DFT results

As measured, Cs0.5Rb0.5SnI3 (alloy, Pnma) has a band gap of 1.5 eV (film, photoluminescence peak). At the HSE06 with spin-orbit coupling level, CsRbSn2I6 in #225 shows a calculated E_g of 0.1 eV.
According to an independent-particle absorption spectrum (PBE, shifted to HSE06's gap), HoScS3 in #155 (gap: HSE06, wavelength: 589, thickness: 500) (remark: 4f levels left out) has a calculated absorption onset offset E_onset − E_g of 0.28 eV, a spread of the absorption onset energy E_onset between polarisations of 0.07 eV, an optical absorption coefficient α at 589 nm of 0.00 per μm, a photovoltaic efficiency limit for an absorber thickness of 500 nm of 2.9 %, a n at 589 nm of 2.78 and a Δn(589 nm) of 0.016.
According to r2SCAN+rVV10, W3Mo2Se6Cl6 in #157 has a net magnetization of 0.4 μB/atom.
Experimentally, Mg3BN3 (P63/mmc) has a volume of 12.46 Å³/atom (diffraction). At the r2SCAN level, low-pressure Mg3BN3 shows an average volume per atom of 12 Å³ per atom.
According to r2SCAN+U, ZnFeTiO4 in #74 has an average volume per atom of 11 Å³ per atom.
According to r2SCAN, glaserite-type K3NaMo2O8 in #164 has a net magnetization of 0.0 μB/atom.
At the HSEsol level, Ba2TaIrSe6 in #164 shows an average volume per atom of 25 Å³ per atom.
At the LDA against the same mixture level, Ti3Pt3ZnSb2 in #156 (compare: mixture) shows a formation energy with respect to competing phases (LDA) of 47 meV per atom.